Computed values

According to PBE, tetragonal TiTaMo6 (space group P4/mmm, No. 123) (under an applied pressure of 1.5 GPa) has a density of states within about 0.2 eV of the Fermi level of 0.581 states/eV per atom. At the PET-OMat-S (machine-learned potential) level, Heusler TiFe2Sn (space group Fm-3m, No. 225) (remark: without LO-TO splitting) shows a highest zone-center phonon of 254 cm-1. According to SevenNet-0 (machine-learned potential), tetragonal Sr2ScNbO6 (space group P4/mmm, No. 123) (remark: without LO-TO splitting) has a highest zone-center phonon of 757 cm-1. Measurements on unstrained RbBr (NaCl type, Fm-3m) find a static permittivity of 4.86. According to PBE, cubic RbBr (space group Fm-3m, No. 225) (in the KBr lattice) has a static dielectric constant of 5. As measured, unstrained CdS (wurtzite, P63mc) has a band gap of 2.42 eV (at Γ). At the LDA level, wurtzite CdS (space group P63mc, No. 186) (biaxial ε_∥ = -2.4%, (0001) plane) shows a calculated band gap of 0.8 eV. Experiment gives BiFeO3 (R3c) an ordered moment of 3.9 μB (for Fe, give or take 0.2, including the spin that spreads onto neighbouring oxygen, at 5 K, by inelastic neutron scattering, on a single crystal). At the PBE+U level, R-phase BiFeO3 (biaxial ε_∥ = +3%, (0001) plane) shows a largest spin moment on one atom of 4.062 μB. At the PET-OMat-S (machine-learned potential) level, rhombohedral AgCrTe2 (space group R3m, No. 160) shows a volume of 26 Å³/atom. According to optB88-vdW, orthorhombic CrSBr (space group Pmmn, No. 59) (FM) has a volume of 22 Å³/atom. According to PBE, tetragonal BeCdZn6S8 (space group P-42m, No. 111) has a bulk modulus of 70 GPa. Experiment gives unstrained PbTiO3 (P4mm) a density of 7.9 g/cm³ (single crystal). Experiment gives unstrained PbTiO3 (tetragonal perovskite, P4mm) a = 3.902, c = 4.156 Å (single crystal, 298 K, neutron diffraction). According to PBE, tetragonal PbTiO3 (biaxial ε_∥ = +1%, (110) plane) has a lattice constant a of 3.849 Å, a lattice constant c of 4.802 Å, a density of 7.075 g/cm³, a mean distance to the nearest neighbour of 1.992 Å, a shortest distance from O to its first shell of neighbours of 1.738 Å and a longest distance from O to its first shell of neighbours of 1.996 Å. According to WC, tetragonal Cd2SSe (space group P-4m2, No. 115) has a calculated band gap of 0.6 eV. According to AM05, β-quartz SiO2 (remark: doubtful) has a hole mass (harmonic mean over directions) of 2.563 m_e. According to r²SCAN, tetragonal CoAl3 (space group P4/mmm, No. 123) (ε_biax = +2.4% in the (001) plane, all other strains zero) has a lowest optical phonon at the zone centre (negative if imaginary) of 103.3 cm⁻¹. At the PET-MAD-S 1.6 (machine-learned potential) level, rhombohedral NaInH4 (space group R-3m, No. 166) shows a formation energy of 0.2 eV/atom. At the PBEsol level, monoclinic CoIrTi2CuAl5 (space group Pm, No. 6) shows a density of states within about 0.2 eV of the Fermi level of 0.521 states/eV per atom. At the PBEsol level, tetragonal Ti2CoCu (space group P4/mmm, No. 123) (biaxial ε_∥ = -0.5%, (100) plane) shows a calculated band gap of 0.0 eV.